- BaSrZn4 (P6/mmm), on the lattice of BaSrAu4: HSE12 theoretical bandgap 0.0 eV
- InAl2PAs2 (I-4m2), -3% uniaxial strain along [110]: r2SCAN theoretical bandgap 1.4 eV
- YCuSe2 (C2/m): GW (G0W0 from r2SCAN) theoretical bandgap 1.8 eV
- ordered PbSe0.2Te0.8 (R-3m): HSE06 theoretical bandgap 1.1 eV
- CuSe (C2/m): HSE06 theoretical bandgap 0.0 eV
- HfSnO4 (I41/a): r2SCAN+rVV10 theoretical bandgap 3.8 eV
- Al3P2Sb (I-4m2), +1% uniaxial strain along [001]: HSE06 theoretical bandgap 1.5 eV
- CrRu5 (Cmmm): PBEsol+DMFT theoretical bandgap 0.0 eV
- CaScCu2Pb2 (P-3m1): vdW-DF3-opt2 theoretical bandgap 0.0 eV
- ordered Mg0.5Zn0.5O (Cmmm), +1% biaxial strain in the (001) plane, other dimensions held: SCAN theoretical bandgap 2.5 eV [experimental value: Mg0.5Zn0.5O (alloy, P63mc): band gap 4.5 eV (film)]
- BaCaScTaO6 (F-43m): r2SCAN theoretical bandgap 3.7 eV
- Ir4As4Se3S (R3): M06 theoretical bandgap 3.2 eV